{"compound": "PbMg3S2Se2", "space_group": "Cmmm", "method": "AM05", "transverse speed of sound in a polycrystal [km/s]": 2.747, "elastic Debye temperature [K]": 325.5}
{"compound": "calcite-type MnCO3", "method": "DFT-r2SCAN", "transverse speed of sound in a polycrystal [km/s]": 3.562, "elastic Debye temperature [K]": 547.2}
{"compound": "diamond-cubic Ge", "method": "PET-MAD-S 1.6 (machine-learned potential)", "transverse speed of sound in a polycrystal [km/s]": 2.618, "elastic Debye temperature [K]": 304.3, "measured": "transverse speed of sound 3.207 km/s (cubic, 0 K), Debye temperature 370 K (diamond, 0 K)"}
{"compound": "wurtzite BP", "space_group": "P63mc", "method": "PBE+D4", "transverse speed of sound in a polycrystal [km/s]": 7.503, "elastic Debye temperature [K]": 1088, "measured": "BP (F-43m): Debye temperature 985 K"}
{"compound": "Mg3Cd2ZnSe6", "space_group": "P1", "system": "P1 chemical order, 60% hetero-pairs", "method": "SevenNet-0+D3(BJ) (machine-learned potential)", "transverse speed of sound in a polycrystal [km/s]": 1.846, "elastic Debye temperature [K]": 208.3}
{"compound": "ZnCdV2O7", "space_group": "C2/m", "system": "C2 chemical order, 67% hetero-pairs", "method": "PET-OMAD-S (machine-learned potential)", "transverse speed of sound in a polycrystal [km/s]": 2.250, "elastic Debye temperature [K]": 322.7}
{"compound": "InAl5P6", "space_group": "P31m", "method": "DFT-PBE", "transverse speed of sound in a polycrystal [km/s]": 3.925, "elastic Debye temperature [K]": 466.5}
{"compound": "BC8 Si", "method": "SCC-DFTB (tight binding)", "transverse speed of sound in a polycrystal [km/s]": 4.807, "elastic Debye temperature [K]": 601.1, "measured": "Debye temperature 517 K (polycrystal, calorimetric, low-temperature heat capacity); Si (diamond, Fd-3m): transverse speed of sound 5845 m/s (298 K)"}
{"compound": "TaRuRhCo", "space_group": "Pmmm", "method": "DFT-PBEsol", "transverse speed of sound in a polycrystal [km/s]": 3.296, "elastic Debye temperature [K]": 460.0}
{"compound": "InN", "space_group": "F-43m", "method": "DFT (LDA)", "transverse speed of sound in a polycrystal [km/s]": 2.759, "elastic Debye temperature [K]": 370.0, "measured": "InN (wurtzite, P63mc): Debye temperature 660 K (calorimetric, calorimetry)"}
{"compound": "CuIrAl", "space_group": "Pmmm", "method": "DFT-PBE", "transverse speed of sound in a polycrystal [km/s]": 2.483, "elastic Debye temperature [K]": 324.6}
{"compound": "ordered Zr0.25Hf0.75O2", "space_group": "P2/m", "method": "DFT-PBE", "transverse speed of sound in a polycrystal [km/s]": 3.494, "elastic Debye temperature [K]": 494.8}
{"compound": "CsRbNaScF6", "space_group": "P42/mmc", "method": "PET-MAD-S 1.6 (machine-learned potential)", "transverse speed of sound in a polycrystal [km/s]": 2.399, "elastic Debye temperature [K]": 312.7}
{"compound": "NiAs-type TiAs", "system": "initialized in the NiAs-type phase", "method": "DFT-PBE", "transverse speed of sound in a polycrystal [km/s]": 3.342, "elastic Debye temperature [K]": 424.0}
{"compound": "NiAl", "space_group": "R-3m", "system": "started as C2/m", "method": "DFT-PBE", "transverse speed of sound in a polycrystal [km/s]": 3.273, "elastic Debye temperature [K]": 468.6}
{"compound": "TaSbO5", "space_group": "Cmcm", "method": "DFT-PBE", "transverse speed of sound in a polycrystal [km/s]": 3.424, "elastic Debye temperature [K]": 472.6}